Calculated properties

Crystal, Symmetry, Case, Functional, Remark, Calculated band gap [eV], experiment
WSSe, R3m, -, rev-vdW-DF2, -, 0.94, "WSSe (R3m): optical gap 1.77 eV (film, 1 layer, 295 K, micro-photoluminescence peak)"
BaCdO2, R-3m, -, DFT-PBEsol, -, 1.57, -
AlIn2As2Sb, I-4m2, pressurized to 4.5 GPa, DFT-HSE06, -, 1.15, -
AlMgY2, P4/mmm, keeping the Y2ZnAl lattice, HSE12s, -, 0.00, -
ordered Al0.5In0.5GaNAs, Pm, +4.5% (001) biaxial strain, r2SCAN+SOC, -, 0.24, -
PbBrI, R-3m, at 2 GPa, LDA (VWN), -, 1.77, -
NaZnAsO4, I-4, "+2% uniaxial strain along [100], other dimensions held", DFT-HSE06, -, 4.92, -
AlGaCaTe4, P4/nbm, -, DFT-HSE06, -, 1.48, -
Ni5SiAs, P4/mmm, -1% [001] uniaxial strain, PBEsol+DMFT, -, 0.00, -
α-Si3N4, P31c, -, DFT (LDA), -, 4.49, "optical gap 5.6 eV (powder, diffuse reflectance edge)"
Cd6S3Se2Te, R3m, -, DFT-r2SCAN, -, 0.33, -
Au2ScYO6, P2/m, -, evGW0@r2SCAN, -, 2.17, -
AuRb2F, R-3m, -, DFT-HSE06, -, 2.38, -
Lu2CsF7, Cmmm, -, DD-RSH-CAM, -, 12.67, -
CuNa2PS4, I-42m, -, HSEsol, -, 2.59, -
CoRu7, Fm-3m, -, DFT-HSE06, -, 0.00, -
Zn2Rh4HfMg, P4/mmm, -, HISS, -, 0.00, -
InTlFr2I3Br, Pm, -, WC, -, 2.19, -
TiIn2ZnO6, R3, -, LDA+U, -, 2.56, -
TaNaSe2, P-6m2, -, PBE0-1/3, -, 1.78, -
SrBa2O3, P-3m1, -, DFT-HSE06, -, 3.77, -
SnPb4Te5, R-3m, -, HISS+SOC, -, 0.20, "Pb0.8Sn0.2Te (alloy, Fm-3m): band gap 0.21 eV (300 K, p-type, near-surface region, from extrapolation of capacitance curve, electrolyte capacitance-voltage)"
Ti2AgAl3, Cmmm, +0.75% biaxial strain in the (010) plane, DFT-HSE06, -, 0.00, -
marcasite FeS2, Pnnm, +0.75% biaxial strain in the (001) plane, HSEsol, -, 2.21, -
PbCa4O5, I4/m, -, DFT-HSE06, doubtful: the cell's symmetry or starting geometry may have kept it from a lower structure, 3.48, -
SrRaSeTe, R3m, keeping the BaSrSeTe lattice, SCAN+rVV10, -, 2.04, -
B2AsSb, P-4m2, -, CAM-B3LYP, -, 4.15, -
ThK2I2Br4, C2/m, -, LAK, -, 3.96, -
Ba4PBiO, I4mm, -, DFT-HSE06, -, 1.15, -
PbTi2Zr2As, I4mm, -, PBEsol+DMFT, -, 0.00, -
Ga2Au2ScY, P-3m1, -, DFT-HSE06, -, 0.00, -
Cd2MgSe2Te, Immm, on the lattice of Pb2MgSe2Te, DFT-PBEsol, -, 0.00, -